Computed values

ordered W0.5Mo0.5GeSi (No. 99) by MACE-MPA-0 (machine-learned potential) => bulk modulus 203 GPa
MgAgSn (No. 216) by PET-OMAD-S (machine-learned potential) => bulk modulus 60 GPa
rocksalt SrS, +0.75% biaxial strain in the (001) plane by GGA-PBEsol => bulk modulus 50 GPa; vs lab value: unstrained SrS (Fm-3m): bulk modulus 58 GPa (powder)
InBN2 (No. 115) by GGA-PBEsol => bulk modulus 219 GPa
YAu (No. 221), on the lattice of YCu by GGA-PBEsol => bulk modulus 150 GPa
stishovite (SiO2) (P42/mnm) by DFT-LDA => bulk modulus 314 GPa; vs lab value: bulk modulus 316 GPa (stishovite)
LiAg7 (No. 225) by r²SCAN => bulk modulus 91 GPa
Sr2Sn (Pnma) by GGA-PBEsol => bulk modulus 25 GPa